Calculated properties

cubic calcium gold arsenide (Ca2AuAs) in Fm-3m, cubic, -3% biaxial strain parallel to (110) by DFT-PBE (remark: without LO-TO splitting) -> highest zone-center phonon frequency 211 cm⁻¹
CuZn3 in P63/mmc by DFT-PBEsol -> density of states within about 0.2 eV of the Fermi level 0.219 states/eV per atom
trigonal yttrium lutetium aluminum oxide (YLuAl2O6) in P-3m1, trigonal, -1% biaxial strain parallel to (10-10) by DFT-r2SCAN -> hole mass (harmonic mean over directions) 1.266 m_e, energy relative to the unstrained cell 2.423 meV/atom, mean in-plane stress, positive in tension -3.106 GPa
beta-silver telluride in P2_1/c, monoclinic by PET-OMat-S (machine-learned potential) -> volume 23.5 Å³ per atom [experimental value: volume = 22.58 Å³/atom (295 K, diffraction)]
InGaAl2O6 in Cm by DFT-PBE -> lattice constant a 11.46 Å, lattice constant b 3.158 Å, lattice constant c 6.808 Å, density 4.795 g/cm³, mean distance to the nearest neighbour 1.850 Å, β of the conventional cell 109.8 °
tetragonal cobalt nickel silicide (CoNi4Si10) in I4/m, tetragonal by DFT (LDA) -> density of states within about 0.4 eV of the Fermi level 0.230 states/eV per atom
cubic perovskite lead metagermanate by SCAN (remark: doubtful: the gap is so narrow that the bands may be crossed or inverted) -> calculated smallest direct gap 1.827 eV
anatase (titanium dioxide) by DFT-PBE -> mean electron effective mass 0.58 electron masses [experimental value: electron mass = 1 m_e (anatase, approximate)]